Cs3Cr2Cl9 (P63/mmc): theory against experiment

Volume. Measurements give 28.85 Å³/atom (diffraction) and 28.91 Å³/atom (diffraction). Calculations give 28.07 Å³/atom with r2SCAN+U+rVV10.